Simulation summary

r2SCAN+rVV10 run on Ba3SiO (Pnma) finished: atomic volume = 30 Å^3/atom
r2SCAN+rVV10 run on TaNCl (Pmmn, orthorhombic) finished: net magnetization = 0.0 Bohr magnetons per atom
r2SCAN+U run on cesium rubidium manganese oxide Cs2RbMnO4 (P21/m, monoclinic) finished: mass of O2 liberated in step 1 per unit mass of starting material = 1.4 %
r2SCAN+U run on Na2Co(CO3)2 (R-3, rhombohedral) finished: net magnetization = 0.0 Bohr magnetons per atom
r2SCAN run on lead metasilicate (Pnma, orthorhombic) finished: heat of formation = -2.3 eV per atom [measured: PbSiO3 (phase not stated): formation enthalpy -1145.7 kJ/mol, or -2.3749 eV/atom (298 K)]
HSEsol run on cadmium indium telluride (I-42m, tetragonal) finished: calculated band gap = 1.3 eV [measured: CdIn2Te4 (I-4): band gap 1.2 eV (295 K, photocurrent spectroscopy)]
r2SCAN with spin-orbit coupling run on lithium gallium selenide (I-42d, tetragonal) finished: r2SCAN valence-band split-off energy = 0.393 eV, spin splitting at the top of the valence band with the r2SCAN meta-GGA = 5 meV, r2SCAN Rashba coefficient αR at the valence band maximum = 0.16 eV Å, proportion of spin along one axis at the top of the valence band (r2SCAN meta-GGA) = 50 %, spin splitting at the bottom of the conduction band with the r2SCAN meta-GGA = 0.000 meV
PBE run on strontium chloride (Pnma, orthorhombic) finished: mass per unit volume = 2.82 g cm⁻³, cohesive energy (E_coh) = 4.02 eV per atom [measured: SrCl2 (Fm-3m): cohesive energy 295.2 kcal/mol, or 4.267 eV per atom; SrCl2 (cubic, Fm-3m): density 3.052 g/cm³ (298 K)]
HSE06 run on thallium mercury selenide Tl2Hg3Se4 (Pnna, orthorhombic) finished: calculated minimum direct band gap = 1.19 eV [measured: Tl2Hg3Se4 (C2/c): optical gap 1.57 eV (at an unstated temperature)]
PBE run on lanthanum iron silicide LaFeSi (P4/nmm, tetragonal) finished: net magnetization = 0.0 Bohr magnetons per atom
r2SCAN run on intermetallic HfIrPt2 (R-3m, rhombohedral) finished: mass per unit volume = 19.98 g cm⁻³, signed distance to the hull of all other phases (positive above) = 46 meV per atom, cohesive energy (E_coh) = 7.21 eV per atom, total DOS at the Fermi energy = 0.59 per eV per atom
r2SCAN+rVV10 run on thallium yttrium copper telluride Tl2YCuTe3 (P63/mmc, hexagonal) finished: heat of formation = -0.8 eV per atom
r2SCAN run on MgHgSiS4 (I-4, tetragonal) finished: heat of formation = -0.8 eV per atom
r2SCAN run on vanadium cobalt phosphide VCoP (Pnma, orthorhombic), no spin finished: incompressibility = 253 GPa
r2SCAN+rVV10 run on PaNTe (Pmmn, orthorhombic) finished: atomic volume = 26 Å^3/atom
r2SCAN linear response, mean field run on nickel osmium oxide Ni3OsO6 (R3, rhombohedral), transition: Curie finished: mean-field Curie temperature from linear-response theory = 684 K
r2SCAN+rVV10 run on Sr2Sn (Fm-3m) finished: atomic volume = 42 Å^3/atom [measured: Sr2Sn (Pnma): volume 37.94 Å³/atom (diffraction)]
r2SCAN+rVV10 run on rubidium lithium gold silicide RbLi2AuSi4 (Pmmn, orthorhombic) finished: net magnetization = 0.0 Bohr magnetons per atom
HSE06 run on CsPbIO6 (P312, trigonal) finished: calculated band gap = 3.1 eV
HSE06 run on barium platinate (P63/mmc, hexagonal) finished: heat of formation = -1.5 eV per atom
r2SCAN run on LaNi3B2 (P6/mmm) finished: mass per unit volume = 7.94 g cm⁻³, signed distance to the hull of all other phases (positive above) = 156 meV per atom, cohesive energy (E_coh) = 5.36 eV per atom, total DOS at the Fermi energy = 0.67 per eV per atom
r2SCAN run on chromium vanadium sulfide CrVS3 (P6322, hexagonal) finished: atomic volume = 17 Å^3/atom
PBE run on CaMg2Al2N4 (P4/m) finished: mass per unit volume = 3.02 g cm⁻³, signed distance to the hull of all other phases (positive above) = -3 meV per atom, cohesive energy (E_coh) = 4.71 eV per atom
r2SCAN run on Cs2Ba(O2)2 (I-42d, tetragonal) finished: heat of formation = -1.6 eV per atom